[MACE-MPA-0 (machine-learned potential)] NiCuAl2 in P4/mmm, -4.5% biaxial strain in the (110) plane, other dimensions held (remark: without LO-TO splitting): top zone-centre optical mode = 420 1/cm
[MACE-MPA-0 (machine-learned potential)] trigonal ordered Ta0.5Nb0.5N in P3m1 (remark: without LO-TO splitting): top zone-centre optical mode = 481 1/cm
[DFT (PBEsol)] rock salt CeO (remark: without LO-TO splitting): top zone-centre optical mode = 377 1/cm
[SevenNet-0 (machine-learned potential)] tetragonal CaTi2Sn2 in P4/nmm (remark: without LO-TO splitting): top zone-centre optical mode = 265 1/cm
[PET-MAD-S 1.6 (machine-learned potential)] rhombohedral NaAsNF in R3m (remark: without LO-TO splitting): top zone-centre optical mode = 585 1/cm
[SevenNet-l3i5 (machine-learned potential)] rock salt GaP in Fm-3m (remark: without LO-TO splitting): top zone-centre optical mode = 117 1/cm; vs measured: GaP (F-43m): highest zone-centre phonon = 366 cm⁻¹ (300 K, infrared reflectivity)
[DFT (PBE)] trigonal ordered Ge0.625Si0.375 in P3m1, at 4 GPa (remark: without LO-TO splitting): top zone-centre optical mode = 484 1/cm
[SevenNet-l3i5 (machine-learned potential)] orthorhombic W2CoNi in Pmmm (remark: without LO-TO splitting): top zone-centre optical mode = 244 1/cm
[EAM (force field)] monoclinic CoPtCu2 in P2/m (remark: without LO-TO splitting): top zone-centre optical mode = 282 1/cm
[SevenNet-0 (machine-learned potential)] rhombohedral Rb3CuO2 in R-3c (remark: without LO-TO splitting): top zone-centre optical mode = 643 1/cm
[bond-order (force field)] rhombohedral Cd6Se5Te in R3 (remark: without LO-TO splitting): top zone-centre optical mode = 225 1/cm
[DFT (PBEsol)] rhombohedral CdPbSSe in R3m (remark: without LO-TO splitting): top zone-centre optical mode = 203 1/cm
[DFT (PBE)] antiperovskite Ca3SnO in Pm-3m, +1.5% uniaxial strain along [001] (remark: without LO-TO splitting): top zone-centre optical mode = 285 1/cm
[vdW-DF-C09] ZnSnGe2O7 in C2 (remark: without LO-TO splitting): top zone-centre optical mode = 897 1/cm
[MACE-MPA-0 (machine-learned potential)] orthorhombic PbTiS4 in Cmmm (remark: without LO-TO splitting): top zone-centre optical mode = 314 1/cm
[Stillinger-Weber (force field)] CdZnSeTe in Pmm2, +2% biaxial strain in the (001) plane, other dimensions held (remark: without LO-TO splitting): top zone-centre optical mode = 289 1/cm
[SevenNet-l3i5 (machine-learned potential)] rhombohedral ordered Ge0.5Sn0.5S0.5Se0.5 in R3m (remark: without LO-TO splitting): top zone-centre optical mode = 233 1/cm
[r2SCAN meta-GGA] trigonal WMo2 in P-3m1, -0.5% biaxial strain parallel to (0001) (remark: without LO-TO splitting): top zone-centre optical mode = 246 1/cm
[DFT (PBE)] K2Cd2PSb in P3m1 (remark: without LO-TO splitting): top zone-centre optical mode = 181 1/cm
[PET-OMAD-S (machine-learned potential)] hexagonal HgBi2 in P6/mmm (remark: without LO-TO splitting): top zone-centre optical mode = 91 1/cm
[DFT (PBEsol)] cubic WO3, -1% biaxial strain parallel to (110) (remark: without LO-TO splitting): top zone-centre optical mode = 624 1/cm
[DFT (PBEsol)] B2 W0.5Mo0.5, [111] axis strained by -4.5%, remaining dimensions unchanged (remark: without LO-TO splitting): top zone-centre optical mode = 232 1/cm
[r2SCAN meta-GGA] fluorite-type Al2Cu in Fm-3m, -1% biaxial strain in the (001) plane (remark: without LO-TO splitting): top zone-centre optical mode = 303 1/cm
[DFT (PBEsol)] YGa3 in Pm-3m, at 10 GPa (remark: without LO-TO splitting): top zone-centre optical mode = 253 1/cm
[MACE-MPA-0 (machine-learned potential)] hexagonal Ti12Pb2TlSn in P-6m2 (remark: without LO-TO splitting): top zone-centre optical mode = 191 1/cm
[r2SCAN meta-GGA] YAlO3 in R32, +1.2% uniaxial strain along [1-100] (remark: without LO-TO splitting): top zone-centre optical mode = 713 1/cm
[GFN1-xTB (tight binding)] Ga4SbP3As2 in Cm (remark: without LO-TO splitting): top zone-centre optical mode = 341 1/cm
[rev-vdW-DF2] ZnSe in Fm-3m (remark: without LO-TO splitting): top zone-centre optical mode = 28 1/cm; vs measured: ZnSe (zincblende, F-43m): highest zone-centre phonon = 207 cm⁻¹ (Raman scattering)
[SevenNet-l3i5 (machine-learned potential)] tetragonal ordered CuCd0.5Zn0.5O2 in P4/mmm (remark: without LO-TO splitting): top zone-centre optical mode = 562 1/cm
[PET-OMat-S (machine-learned potential)] tetragonal MnNiCo2 in P4mm (remark: without LO-TO splitting): top zone-centre optical mode = 265 1/cm
[DFT-LDA] SiGe in P63/mmc, +2.4% uniaxial strain along [11-20] (remark: without LO-TO splitting): top zone-centre optical mode = 473 1/cm; vs measured: Si0.5Ge0.5 (diamond-type random alloy, Fd-3m): highest zone-centre phonon = 490 cm⁻¹ (film, 300 K, Raman scattering)
[DFT (PBE)] rutile TiO2 in P42/mnm (remark: without LO-TO splitting): top zone-centre optical mode = 770 1/cm; vs measured: highest zone-centre phonon = 826 cm⁻¹ (rutile, single crystal, B2g mode)